Simulation summary

Calculations on the calcium cobalt oxide Ca₄CoO₅ [R3̄m] with r²SCAN+rVV10 yield a largest atomic magnetic moment of 2.59 μB, a magnetization of 0.00 T and an energy by which FM order is favored over the best competing order of -15 meV per magnetic atom.

With r2SCAN meta-GGA, we obtain for the cesium silver phosphide Cs₂AgP [Cmcm] an E_form of -0.42 eV/atom.

Calculations on intermetallic MnFe₃Co [P4/mmm] with r2SCAN meta-GGA yield an E_form of -0.05 eV/atom.

Calculations on intermetallic Y₂Au₅In [R3̄m] with r2SCAN meta-GGA yield a mass density of 12.93 g/cm3, a cohesive energy of the solid of 4.21 eV/atom and a DOS at the Fermi level of 0.46 per eV per atom.

With r2SCAN meta-GGA, we obtain for the cesium cobalt aluminum oxide CsCoAlO₄ [Pna2₁] a mass density of 3.81 g/cm3, a formation energy with respect to competing phases of 108 meV atom⁻¹ and a cohesive energy of the solid of 4.91 eV/atom.

Calculations on intermetallic La₂Co₃Ga [R3̄m] with r2SCAN meta-GGA yield a calculated band-gap energy of 0.00 eV.

With r²SCAN+U, we obtain for the lead manganese fluoride PbMnF₆ [R3̄] a largest atomic magnetic moment of 4.14 μB, a magnetization of 0.00 T and an energy by which FM order is favored over the best competing order of -31 meV per magnetic atom.

With r²SCAN+rVV10, we obtain for As2 Sn1 Te4 [R3̄m] an E_form of -0.06 eV/atom.

Calculations on the nickel selenide NiSe [Pca2₁] with r2SCAN meta-GGA yield an average volume per atom of 19.5 Å3/atom. In the lab, NiSe (P63/mmc) shows a volume of 15.51 Å³/atom (diffraction).

Calculations on Lu2AgCuSe4 [P2/m] with r²SCAN+rVV10 yield a mass density of 7.76 g/cm3, a formation energy with respect to competing phases of 20 meV atom⁻¹ and a cohesive energy of the solid of 4.75 eV/atom.

With DFT (PBE), we obtain for the rubidium lutetium chloride Rb₃LuCl₆ [R3̄c] an average volume per atom of 36.2 Å3/atom.

Calculations on the cobalt ruthenium oxide Co₃RuO₆ [R3] with r²SCAN+U yield an E_form of -1.24 eV/atom.

With r2SCAN meta-GGA, we obtain for the barium nickel chloride Ba₂Ni₂Cl [P6̄m2] (remark: the magnetic order is undecided) a largest atomic magnetic moment of 0.39 μB, a magnetization of 0.05 T, an unsigned degree of spin polarisation at EF of 19 % and an energy by which FM order is favored over the best competing order of 0.0 meV per magnetic atom.

With r2SCAN meta-GGA, we obtain for the calcium uranium hydride CaUH₅ [P4/mmm] a mass density of 6.28 g/cm3, a formation energy with respect to competing phases of 30 meV atom⁻¹, a cohesive energy of the solid of 3.28 eV/atom and a DOS at the Fermi level of 0.28 per eV per atom.

With r²SCAN+U, we obtain for the nickel titanium fluoride NiTiF₆ [R3̄] an E_form of -3.15 eV/atom.

With HSE06 hybrid DFT, we obtain for Ba2LaBiO6 [I4/m] a calculated band-gap energy of 3.70 eV. As measured, Ba2LaBiO6 (phase not stated) has an optical gap of 1.77 eV (powder, diffuse reflectance).

With r2SCAN meta-GGA, we obtain for the lithium copper manganese selenide LiCuMnSe₂ [Fdd2] a net spin moment of 0.00 μB/atom.

With r²SCAN+rVV10, we obtain for elpasolite Cs₂KScCl₆ [Fm3̄m] a mass density of 2.96 g/cm3, a formation energy with respect to competing phases of -5 meV atom⁻¹ and a cohesive energy of the solid of 3.94 eV/atom.

With DFT (PBE), we obtain for CaMgGe [Pnma] a net spin moment of 0.00 μB/atom.

Calculations on Ba1 Mo2 Nb2 O12 Sr3 [P4̄] with r²SCAN+U yield a mass density of 6.03 g/cm3.

With r2SCAN meta-GGA, we obtain for intermetallic VPt₃ [Pm3̄m] an elastic shear modulus of 116 GPa and a modulus of elasticity of 302 GPa.

With HSE06 hybrid DFT, we obtain for the silver gold sulfide AgAuS [C2/m] a calculated band-gap energy of 1.82 eV.

With an optimally tuned hybrid (PBE-based), we obtain for CaF₂·6H₂O [C2] an offset of the lowest direct gap above the band gap, calculated with the optimally tuned hybrid of 0.25 eV, a tuned short-range exact-exchange admixture of 43.1 % and a spread of the Wannier function used for tuning of 1.22 Å².

With r²SCAN+rVV10, we obtain for B2 Ba4 Sb2 Se9 [P2/m] a net spin moment of 0.00 μB/atom.

Calculations on Ag2 Cu1 S3 Sb1 [Cc] with HSE06 hybrid DFT yield a calculated band-gap energy of 1.47 eV.

With r²SCAN+U, we obtain for VTcF6 [R-3] an average volume per atom of 13.4 Å3/atom.

Calculations on the beryllium titanium nitride BeTiN₂ [Pnma] with r²SCANh yield a calculated direct band gap of 2.29 eV and a mass density of 3.98 g/cm3.

Calculations on sulvanite-type Cu₃TaS₄ with DD-r²SCANH with spin-orbit coupling yield a calculated band-gap energy of 3.15 eV. In experiments on it, the optical gap is 2.7 eV (at an unstated temperature, by optical absorption).

With r2SCAN meta-GGA, we obtain for P2 S1 Ti1 V2 [P6₃/mmc] a calculated band-gap energy of 0.00 eV.

Calculations on intermetallic ScMgPdCu [P4/nmm] with DFT (PBEsol) yield an E_form of -0.49 eV/atom.

Calculations on InSe [I4/mmm] with r2SCAN meta-GGA yield a mass density of 6.43 g/cm3, a formation energy with respect to competing phases of 76 meV atom⁻¹ and a cohesive energy of the solid of 3.07 eV/atom. As measured, InSe (phase not stated) has a density of 5.55 g/cm³.

With r²SCAN+U+rVV10, we obtain for the potassium chromium fluoride KCr₂F₅ [P2₁/m] a mass density of 3.41 g/cm3 and a formation energy with respect to competing phases of 108 meV atom⁻¹.